- Cs2MgGeS4 (I-42m): BLYP+D3 V/N 31.0 Å³/atom
- Al2 Co2 Ir1 Mn2 Pt1 (P-4m2): HSEsol V/N 13.0 Å³/atom
- zircon-type lutetium orthovanadate, (001) in-plane biaxial strain of -1.5%: HSE V/N 12.6 Å³/atom [measured: unstrained LuVO4 (I41/amd): volume = 12.80 Å³/atom (298 K, diffraction)]
- delafossite copper scandium oxide (R-3m): PBEsol+U V/N 12.6 Å³/atom [measured: volume = 12.75 Å³/atom (diffraction)]
- barium lanthanum palladium phosphide BaLaPd<sub>2</sub>P<sub>2</sub> (P-3m1), (0001) in-plane biaxial strain of -3.6%: SG4 V/N 20.9 Å³/atom
- ZnSc2O (R-3m): BEEF-vdW V/N 15.7 Å³/atom
- Co<sub>2</sub>Ag<sub>2</sub>CuIr intermetallic (C2/m): r²SCAN V/N 14.1 Å³/atom
- tungsten tin carbide WSn<sub>4</sub>C<sub>5</sub> (P3m1): GGA-PBEsol V/N 15.2 Å³/atom
- ZrNb4Co (P4/mmm): SevenNet-l3i5 (machine-learned potential) V/N 17.7 Å³/atom
- HfPd<sub>4</sub>Al<sub>3</sub> intermetallic (R-3m), (0001) in-plane biaxial strain of -1%: GGA-PBEsol V/N 15.0 Å³/atom
- CS14 (R-3m), at 4 GPa: r²SCAN+D3(BJ) V/N 21.1 Å³/atom [measured: CS14 (R-3m) at ambient pressure: volume = 25.30 Å³/atom (diffraction)]
- Ca1 Ge1 Ni2 Si1 (P4/nmm): HISS V/N 15.3 Å³/atom
- Cd2 Hg1 La4 Si4 Zn1 (C2), 1.5 GPa: PET-OMAD-S (machine-learned potential) V/N 23.0 Å³/atom
- barium strontium tungsten sulfide Ba<sub>2</sub>SrWS<sub>6</sub> (C2/m): SG4 V/N 25.7 Å³/atom
- gold zinc germanide Au<sub>5</sub>Zn<sub>4</sub>Ge (P4/mmm), 8 GPa: HISS V/N 15.3 Å³/atom
- Ti2SiGe (Pmc21): PET-OMat-S (machine-learned potential) V/N 15.6 Å³/atom
- Ni<sub>3</sub>Co<sub>4</sub>Pt<sub>3</sub> intermetallic (P3m1): vdW-DF2 V/N 13.8 Å³/atom
- cobalt palladium selenide Co<sub>2</sub>PdSe<sub>4</sub> (P1), P1-ordered: r²SCAN V/N 17.5 Å³/atom
- LaLuO3 (P3m1): PET-OMAD-S (machine-learned potential) (remark: doubtful: it relaxed to a cell whose proportions differ from the given one's by over 8%) V/N 14.3 Å³/atom
- LiCa2AgCl6 (R3), -1% biaxial strain in the (0001) plane: optPBE-vdW V/N 24.9 Å³/atom
- RhCu7 (Fm-3m), +1% biaxial strain in the (001) plane: r²SCAN+rVV10 V/N 11.7 Å³/atom
- cesium gold mercury oxide CsAuHgO<sub>2</sub> (Cmme): GGA-PBEsol V/N 21.7 Å³/atom
- rubidium silver copper hydride RbAgCu<sub>2</sub>H<sub>4</sub> (F-43m): PET-OMat-S (machine-learned potential) V/N 13.2 Å³/atom
- bismuth germanate (Bi<sub>4</sub>Ge<sub>3</sub>O<sub>12</sub>) (I4/mmm): r²SCAN+D3(BJ) V/N 11.8 Å³/atom [measured: Bi4Ge3O12 (I-43d): volume = 15.22 Å³/atom (diffraction)]